Simulation summary

orthorhombic Hf2ZrGeSe8 [Cmmm] was studied in r2SCAN, where its formation enthalpy equals -1.0 eV atom⁻¹.
cubic ordered SnTe0.75Se0.25 [Pm-3m] was studied in PBEsol, where its formation enthalpy equals -0.3 eV atom⁻¹.
trigonal ZnAg2C2O6 [P-3] was studied in LDA (remark: doubtful: it includes the strain energy of another functional's geometry), where its formation enthalpy equals -1.2 eV atom⁻¹.
tetragonal La5AuS8 [I-4] was studied in PBEsol, where its formation enthalpy equals -1.9 eV atom⁻¹.
trigonal PbZnTe2 [P3m1] was studied in HSE06, where its formation enthalpy equals -0.4 eV atom⁻¹.
Within HSE06, trigonal ordered Zr0.75Ti0.25Sb [P-3m1] (remark: doubtful: it includes the strain energy of another functional's geometry) is found to have a formation enthalpy of -0.7 eV atom⁻¹.
Within r2SCAN, rhombohedral BaAl2TiO6 [R32] is found to have a formation enthalpy of -2.9 eV atom⁻¹.
orthorhombic Ti2Ga [Cmcm] was studied in PBEsol, where its formation enthalpy equals -0.4 eV atom⁻¹. As measured, Ti2Ga (P63/mmc) has a formation enthalpy of -117 kJ/mol (give or take 0.015, by high-temperature direct synthesis calorimetry).
Within PET-OMat-S (machine-learned potential), K2MgZrSe3S [C2/m] (C2/m order with 44% unlike pairs) is found to have a formation enthalpy of -1.3 eV atom⁻¹.
Within mBEEF, rhombohedral InCoS2 [R-3m] is found to have a formation enthalpy of -0.4 eV atom⁻¹.
Within r2SCAN, LiLa2AgO2S2 [P-4m2] is found to have a formation enthalpy of -2.5 eV atom⁻¹.
trigonal ZnSbP [P3m1] was studied in MACE-MPA-0 (machine-learned potential), where its formation enthalpy equals 0.1 eV atom⁻¹.
Within HSE06, monoclinic In3TiSn2O6 [C2/m] (C2/m site ordering, fraction of unlike pairs = 56%) (remark: doubtful: it includes the strain energy of another functional's geometry) is found to have a formation enthalpy of -1.4 eV atom⁻¹.
tetragonal zircon bismuth vanadate [I41/amd] was studied in HSE06 (remark: doubtful: it includes the strain energy of another functional's geometry), where its formation enthalpy equals -2.0 eV atom⁻¹.
Within LDA, hexagonal GeSSe [P63mc] is found to have a formation enthalpy of -0.2 eV atom⁻¹.
monoclinic FrRbK2Cl4 [P2/m] was studied in r2SCAN, where its formation enthalpy equals -2.2 eV atom⁻¹.
Within rev-vdW-DF2, orthorhombic ZrS5 [Cmcm] is found to have a formation enthalpy of -0.9 eV atom⁻¹.
trigonal SrAu2S2 [P-3m1] was studied in LDA (remark: doubtful: it includes the strain energy of another functional's geometry), where its formation enthalpy equals -0.8 eV atom⁻¹.
lithium niobate-type magnesium titanate was studied in HSE06, where its formation enthalpy equals -3.1 eV atom⁻¹. As measured, MgTiO3 (R-3) has a formation enthalpy of -3.26 eV/atom (298 K, Kubaschewski's thermochemical tables).
Within MACE-MPA-0 (machine-learned potential), rhombohedral ZnHfO3 [R-3] is found to have a formation enthalpy of -2.8 eV atom⁻¹.
trigonal Sn3Zn2CdSe3Te3 [P31m] was studied in r2SCAN, where its formation enthalpy equals -0.5 eV atom⁻¹.
tetragonal Mn2Fe5Al [I4/mmm] was studied in HSE06 (remark: doubtful: the cell isn't fully relaxed), where its formation enthalpy equals 0.1 eV atom⁻¹.
orthorhombic La6In2AlGe [F222] was studied in HSE06, where its formation enthalpy equals -0.6 eV atom⁻¹.
trigonal HfMnCrO6 [P312] was studied in SCAN+rVV10 (remark: doubtful: it includes the strain energy of another functional's geometry), where its formation enthalpy equals -2.7 eV atom⁻¹.
Sr2CdSeO6 [Fm-3m] was studied in BEEF-vdW, where its formation enthalpy equals -1.7 eV atom⁻¹.
Within vdW-DF-cx, orthorhombic InB7N8 [Imm2] (remark: doubtful: it includes the strain energy of another functional's geometry) is found to have a formation enthalpy of -0.7 eV atom⁻¹.
Within RPA@r2SCAN, CaLaMg [I4mm] (remark: doubtful: it includes the strain energy of another functional's geometry) is found to have a formation enthalpy of 0.0 eV atom⁻¹.
rhombohedral AgBiTe2 (silver bismuth telluride) [R-3m] (P-3m1 before relaxation) was studied in r2SCAN, where its formation enthalpy equals -0.2 eV atom⁻¹.
orthorhombic Cr6FeCo5 [Immm] was studied in r2SCAN (remark: doubtful: it includes the strain energy of another functional's geometry), where its formation enthalpy equals 0.2 eV atom⁻¹.
Within PET-MAD-S 1.6 (machine-learned potential), trigonal RbLiGeF6 [P312] is found to have a formation enthalpy of -3.0 eV atom⁻¹.
trigonal ordered W0.5Mo0.5S0.5SeTe0.5 [P3m1] was studied in SevenNet-l3i5 (machine-learned potential) (remark: doubtful: it includes the strain energy of another functional's geometry), where its formation enthalpy equals -0.5 eV atom⁻¹.
Within r2SCAN+rVV10, rhombohedral CdLa2MnO6 [R3] (R3 site ordering, fraction of unlike pairs = 43%) (remark: doubtful: it includes the strain energy of another functional's geometry) is found to have a formation enthalpy of -2.8 eV atom⁻¹.